Computed values

formula & space group & case & theory & remark & result & experiment \\
\hline
Mg2WPt9 & P4/mmm, No. 123 & - & r2SCAN meta-GGA & - & mass density 18.11 g/cm3; E_hull (compound itself excluded from the hull) -5 meV atom⁻¹; E_coh 5.74 eV atom⁻¹; density of states at the Fermi energy 0.60 per eV per atom & - \\
SrCo2In9 & P6/mmm & - & r2SCAN meta-GGA & - & r2SCAN λ⟨ω²⟩ with spin-orbit correction where applied 28 meV²; ω_log (r2SCAN, with any SOC correction) 9.5 meV; thermodynamic critical field μ₀H_c(T = 0 K) 0 mT & - \\
Cs2Cu2Sb2Se5 & P-1, No. 2 & - & r2SCAN+rVV10 & - & volume 30 Å³/atom & volume 30.42 Å³/atom (diffraction) \\
Cd3BeS4 & I-42m & - & r2SCAN meta-GGA & - & volume 22 Å³/atom & - \\
Ho4PtSi3 & Pmm2, No. 25 & - & phonons alone in r2SCAN, at 300 K & - & mean free path of conduction electrons at 300 K with the r2SCAN meta-GGA 5.1 nm & - \\
BaBAsO5 & P3121, No. 152 & temperature: 300 & GGA-PBEsol & - & phonon thermal conductivity κph in the best heat-conducting direction at 300 K (Boltzmann transport, PBEsol functional) 2.58 W m-1 K-1; average lattice thermal conductivity of the isotopically pure crystal at 300 K (BTE, PBEsol) 1.41 W m-1 K-1; PBEsol-BTE ratio of four-phonon to total scattering for heat-transporting modes at T = 300 K 26.0 %; mean free path at which the normalised cumulative κph reaches 0.5 at 300 K in PBEsol BTE calculations 2.8 nm; a-axis lattice thermal conductivity at 300 K (BTE, PBEsol) 0.78 W m-1 K-1; κL along b at 300 K (BTE, PBEsol) 0.78 W m-1 K-1 & - \\
Th6PdC4 & Cmcm, No. 63 & - & Boltzmann equation in r2SCAN & - & off-diagonal share of κ_lat at 300 K with the r2SCAN meta-GGA 7.15 %; r2SCAN average phonon linewidth-to-frequency ratio at 300 K 2.3 % & - \\
Y2GeI2 & R-3m & (0001) surface & r2SCAN+D4 & - & VBM depth below vacuum 4.7 eV & - \\
Zr3Si & P42/n, No. 86 & - & r2SCAN meta-GGA & - & mass density 6.06 g/cm3; E_hull (compound itself excluded from the hull) 24 meV atom⁻¹; E_coh 6.03 eV atom⁻¹; density of states at the Fermi energy 1.02 per eV per atom & - \\
CuBe2GaTe4 & I-4 & - & r2SCAN+rVV10 & - & volume 25 Å³/atom & - \\
NiAs-type IrSn & P63/mmc & (21-30) surface & r2SCAN meta-GGA & - & WF 4.6 eV & - \\
Er3Au3Sb4 (111) surface & I-43d, No. 220 & - & r2SCAN+rVV10 & may be polar & surface formation energy 1.2 J m-2 & - \\
Sr4SnN4 & P-1 & - & HSEsol & - & theoretical band gap 1.7 eV & - \\
Ag2BeGeS4 & I-42m, No. 121 & - & r2SCAN+rVV10 & - & mass density 4.54 g/cm3; E_coh 3.80 eV atom⁻¹ & - \\
LiHgVO4 & P-421m, No. 113 & - & r2SCAN+rVV10 & - & mass density 5.66 g/cm3; E_hull (compound itself excluded from the hull) 15 meV atom⁻¹; E_coh 4.62 eV atom⁻¹ & - \\
AgReO4 & I41/a, No. 88 & - & r2SCAN meta-GGA & - & E_form -1.4 eV atom⁻¹ & formation enthalpy -736.38 kJ/mol \\